Calculated properties

GFN1-xTB (tight binding) predicts that AlB5N6 (P-62m, no. 189) ((0001) plane strained biaxially by +3%) has a cell volume per atom of 10.8 Å3/atom.

HSE06 predicts that a sheet of NiO (+2% biaxial strain in its plane) (remark: doubtful: this k-mesh is coarse for a metal) has an E_vac − E_F of 5.08 eV.

optB86b-vdW predicts that TaWCN (P3m1, no. 156) (remark: doubtful) has an average Fermi velocity of 4.267 10⁵ m/s.

PBEsol predicts that Mn2SnS4 (Cmmm) (+1.2% biaxial strain in the (001) plane) has a unit-cell parameter a of 7.224 Å, a b of 10.33 Å, a lattice parameter c of 3.586 Å, a density ρ of 4.428 g/cm3, an average nearest-neighbor distance ⟨d_NN⟩ of 2.547 Å and a shortest S–neighbor distance in the first coordination shell of 2.545 Å. As measured, Mn2SnS4 (Cmmm) has a = 7.407, b = 10.475, c = 3.667 Å (single crystal, single-crystal and powder X-ray diffraction, on the paper's own axes). As measured, unstrained Mn2SnS4 (tetragonal) has a density of 4.15 g/cm³ (calculated from X-ray cell).

PET-OMat-S (machine-learned potential) gives Ca2MnNiO6 (P4/mmm, no. 123) a softest optical mode frequency at q = 0 (negative if unstable) of -47.63 cm-1.

PBE gives Ti2Cr3AuGa3 (P63/mcm, no. 193) a highest spin moment of any atom of 2.900 Bohr magnetons.

LDA predicts that WZ aluminum arsenide has a cell volume per atom of 22.6 Å3/atom. Measurements on AlAs (F-43m) find a volume of 22.67 Å³/atom (diffraction).

PBEsol predicts that Rb3NbO8 (I-42m, no. 121) has a ΔH_f of -1.46 eV/atom.

revPBE predicts that copper monosulfide (P42/mmc, no. 131) has a density of states within about 0.2 eV of the Fermi energy of 0.420 states/eV per atom and an average Fermi velocity of 5.827 10⁵ m/s.

PBE+D3 gives BiInGa2O6 (R-3) (R-3 order with 100% unlike pairs) a directionally averaged hole effective mass (harmonic mean) of 2.158 m_0 and a ΔE vs. R3 order of 6.753 meV atom⁻¹.

r²SCAN predicts that In2FeF4 (I4/mmm, no. 139) has a ΔH_f of -1.92 eV/atom.

PBE predicts that an isolated sheet of tantalum diselenide has a unit-cell parameter a of 3.504 Å, an average nearest-neighbor distance ⟨d_NN⟩ of 2.612 Å and a vertical height h between the lowest and highest atoms of 3.304 Å.

HSE03 gives rhombohedral BTO a calculated E_gap of 3.47 eV. As measured, BaTiO3 (P4mm) has a band gap of 3.4 eV (bulk).

PBE gives Co2Ni2CuPd (P3m1, no. 156) (+2% [0001] uniaxial strain) a magnetic moment per atom of 0.84 Bohr magnetons per atom.

PBEsol gives NbSi2 (Fm-3m) (remark: doubtful) a density of states within about 0.2 eV of the Fermi energy of 0.862 states/eV per atom.

PBE gives IrCu (R-3m, no. 166) a density of states within about 0.2 eV of the Fermi energy of 1.150 states/eV per atom and an average Fermi velocity of 3.782 10⁵ m/s.